Experiment gives NaFeF4 (P21/c) a volume of 12.99 Å³/atom (diffraction).
Q: What does r2SCAN+U give for sodium tetrafluoroferrate(III) (NaFeF4) (R-3)?
A: The volume is 13.2 Å³ per atom.

Task: estimate the r2SCAN+rVV10 result for LiAg2VO4 (C2/c).
Answer: volume 13.3 Å³ per atom

Q: What does DFT-r2SCAN give for Cr2NiB2 (Immm)?
A: The volume is 9.1 Å³ per atom.

Q: What does DFT-r2SCAN give for MnTcO4 (P21/c)?
A: The volume is 10.1 Å³ per atom.

Q: What does DFT-r2SCAN give for LiHCO3·H2O (P1)?
A: The volume is 8.4 Å³ per atom.

Q: What does DFT-r2SCAN give for Li3AuSe2 (P42/mcm)?
A: The volume is 20.1 Å³ per atom.

Task: estimate the r2SCAN+rVV10 result for Cs3Sn2Br9 (P3m1).
Answer: volume 35.9 Å³ per atom

Q: What does DFT-PBE give for Ni3RhBe4 (Im-3m)?
A: The volume is 9.4 Å³ per atom.